First-principles data

Compound & Space group & Case & Theory & Remark & Result & experiment \\
\hline
GeSiCSn & Pmn21 & -1.5% uniaxial strain along [100] & GGA-PBEsol & doubtful & E$_{strained}$ − E$_{unstrained}$ 2.684 meV per atom & - \\
CdHg4S5 & I-4m2 & - & MACE-MPA-0 (machine-learned potential) & - & E$_{form}$ -0.24 eV/atom & - \\
AlIn$_2$GaN$_2$As$_2$ & P2 & -1.6% uniaxial strain along [010] & GGA-PBE & - & average volume per atom 19.1 Å^3/atom & - \\
N-phase NaNbO$_3$ & - & +0.8% biaxial strain in the (0001) plane & WC & - & calculated smallest direct gap 2.311 eV & unstrained NaNbO3 (Pbcm): smallest direct gap = 4.45 eV (295 K, spectroscopic ellipsometry) \\
PdSi & Cmmm & on the lattice of TiSi & GGA-PBE & - & density of states N(E) averaged over approximately E$_F$ ± 0.2 eV 0.454 states/eV per atom & - \\
Ni$_4$CuIn$_5$ & P4/m & - & r²SCAN & - & E$_{form}$ -0.09 eV/atom & - \\
Al$_4$Ge & R$\bar{3}$m & - & r²SCAN & doubtful & orientationally averaged effective hole mass (harmonic average) 0.273 m_0 & - \\
FeCo5 & P2/m & +3.6% shear strain between [010] and [001] & EAM (force field) & - & E$_{strained}$ − E$_{unstrained}$ 1.955 meV per atom; τ 1.679 GPa & - \\
InGaAlP$_3$ & P3m1 & - & PET-OMAD-S (machine-learned potential) & - & polycrystalline shear modulus in the Voigt-Reuss-Hill approximation 36.50 GPa; Young's modulus E in the Hill approximation 94.02 GPa; elastic constant C$_{11}$ 129.1 GPa; elastic constant C$_{12}$ 48.89 GPa; elastic constant C$_{13}$ 41.50 GPa; elastic constant C$_{33}$ 142.9 GPa & - \\
Sn3SSe5 & - & sheet, +2% biaxial strain in its plane & r²SCAN & doubtful & electron effective mass m* 0.35 m_0 & - \\
wurtzite SiGe & - & - & PW91 & doubtful: it includes the strain energy of another functional's geometry & total-energy difference E − E_P$\bar{3}$m1 9.97 meV per atom & - \\
NbMo$_3$As$_4$ & Pm & -1% biaxial strain in the (001) plane & PET-MAD-S 1.6 (machine-learned potential) & - & average volume per atom 16.6 Å^3/atom & - \\